Simulation summary

CdIn2SiO6 (space group P-6m2) was studied in PBE+D3(BJ), where its enthalpy of formation equals -1.6 eV/atom. Within PET-OMat-S (machine-learned potential), A15 RhNb₃ is found to have a volume per atom of 17 Å^3/atom. Measurements on it find a volume of 16.73 Å³/atom (diffraction). Sc3GaO6 (space group R3) (+3% biaxial strain in the (11-20) plane, other dimensions held) was studied in vdW-DF (remark: doubtful), where its conduction-band effective mass equals 1.71 m_0. Within WC, cubic perovskite caesium calcium fluoride is found to have a volume per atom of 18 Å^3/atom. Within GGA-PBEsol, a nanosheet of InSbTe₃ (same cell size and shape as BiSbTe₃) is found to have a work function φ of 5.2 eV. Within GFN1-xTB (tight binding), lead monoselenide (space group Cmcm) (ε_[100] = +1.2%, uniaxial) (remark: doubtful: it relaxed to a cell whose proportions differ from the given one's by over 8%; without LO-TO splitting) is found to have a highest Γ-point phonon frequency of 188 cm⁻¹. Within HSE06, Tl3CeF6 (space group Fm-3m) (at 0.5 GPa) is found to have a magnetization M of 0.1 μB per atom. Within GGA-PBEsol, rhombohedral elemental antimony (space group R3̄m) (ε_[112̄0] = +2%, uniaxial) (remark: without LO-TO splitting) is found to have a highest Γ-point phonon frequency of 137 cm⁻¹. Measurements on unstrained Sb (R-3m) find a highest zone-centre phonon of 155.8 cm⁻¹ (single crystal, 7 K, femtosecond pump-probe reflectivity). Within LDA, Pt₆MgCaO₈ (space group Pm3̄) is found to have a DOS within ~0.4 eV of EF of 0.216 states/eV per atom. CoAl (space group R-3m) (+1% biaxial strain in the (0001) plane) was studied in GGA-PBEsol, where its magnetization M equals 0.3 μB per atom. Within PET-OMat-S (machine-learned potential), InGaSeTe (space group Cm) is found to have an enthalpy of formation of -0.3 eV/atom. MgMnTe2 (space group Pmn21) was studied in PET-OMat-S+D3(BJ) (machine-learned potential) (remark: not the ground state), where its frequency of the lowest Γ-point optical mode (negative values denote imaginary frequencies) equals 29.18 cm⁻¹. Na3MnCPO7 (space group P21/m) (-2% uniaxial strain along [001]) was studied in GGA-PBEsol, where its volume per atom equals 12 Å^3/atom. As measured, unstrained Na3MnCPO7 (P21/m) has a volume of 12.04 Å³/atom (diffraction). Within GGA-PBEsol, GaAuSeTe (space group R3m) ((0001) plane strained biaxially by +1%) is found to have a unit cell dimension a of 4.338 angstrom, a cell parameter along the c axis of 20.25 angstrom, a calculated density of 7.144 g/cm^3, a nearest-neighbor distance averaged over all atoms of 2.508 angstrom, a shortest Te–X distance (X in the first shell) of 2.739 angstrom and a (0001) out-of-plane strain of -0.694 %. AlIrRuTi (space group P4mm) ((110) plane strained biaxially by +2.4%) was studied in MACE-MPA-0 (machine-learned potential), where its volume per atom equals 15 Å^3/atom. Within RPBE, ordered Hf₀.₅Ti₀.₅IrSi₂ (space group Pm) (at 6 GPa) is found to have a DOS within ~0.2 eV of EF of 0.529 states/eV per atom.